| Compound | Space group | Case | Method | Remark | Result | expt. |
|---|---|---|---|---|---|---|
| BaGe2Mn2 | I4/mmm, No. 139 | (001)-plane biaxial strain: -2% | PBEsol | - | total energy per atom referenced to zero strain 4.783 meV per atom; ⟨σ_∥⟩ (tension positive) -1.898 GPa | - |
| V2Fe3Pt3 | Pmmm | - | r2SCAN | doubtful | a 3.778 angstrom; lattice constant b 3.822 angstrom; c-axis lattice parameter 7.564 angstrom; mass per unit volume 12.99 g/cm^3; mean nearest-neighbour (NN) spacing 2.644 angstrom | - |
| Co9TiVW | R3m, No. 160 | - | mBEEF | doubtful: it includes the strain energy of another functional's geometry | formation energy -0.10 eV atom⁻¹ | - |
| OSr2Te | P4/nmm, No. 129 | at a pressure of 8 GPa | HSE06 | - | calculated E_g (direct) 2.502 eV; median of the optical transition energies 6.940 eV | - |
| AlB2Fe2 MAB phase | - | ferromagnetic alignment | PBEsol+SOC | - | average DOS within approximately ±0.4 eV of the Fermi level 0.495 states/eV per atom; largest atomic spin magnetic moment 1.205 μ_B; max. abs. orbital moment on a single atom 0.006 μ_B | AlB2Fe2 (Cmmm): ordered moment 1.19 μB (powder, for Fe, 2 K, saturation magnetization per Fe atom) |
| PdPtB | P2/m | +0.75% biaxial strain in the (001) plane | HSE06 | - | average DOS within approximately ±0.2 eV of the Fermi level 0.208 states/eV per atom; total energy per atom referenced to zero strain 0.859 meV per atom; ⟨σ_∥⟩ (tension positive) 1.378 GPa | - |
| NbMoSiC3 | P3m1 | P3m1 order with 21% unlike pairs | TM | doubtful: it includes the strain energy of another functional's geometry | formation energy 0.22 eV atom⁻¹ | - |
| CClSb | I4mm, No. 107 | - | rVV10 | - | formation energy 1.03 eV atom⁻¹ | - |